crystal	space group	case	theory	mean atomic volume [Å^3/atom]	observed
Cu₂Co₈TaTi	R3m	-	MACE-MPA-0 (machine-learned potential)	12.1	-
Nb5CN4	R-3m	-	DFT-PBEsol	10.7	-
CdZnSeTe	R3m	-1.6% biaxial strain in the (0001) plane	Stillinger-Weber (force field)	27.5	-
fluorite PrO₂	Fm-3m	P = 4 GPa	rSCAN	12.9	PrO2 (Fm-3m) at ambient pressure: volume = 13.08 Å³/atom (diffraction)
CuMg₄Se₅	I4/mmm	-	PET-OMat-S (machine-learned potential)	20.2	-
SnTi₂PbO₆	P4/mmm	P = 4.5 GPa	DFT-PBE	12.1	-
Sn₂ScKO₆	Amm2	P = 4 GPa	DFT-PBEsol	12.8	-
Sn₅HfN₈	I-4	-	PET-OMat-S (machine-learned potential)	15.6	-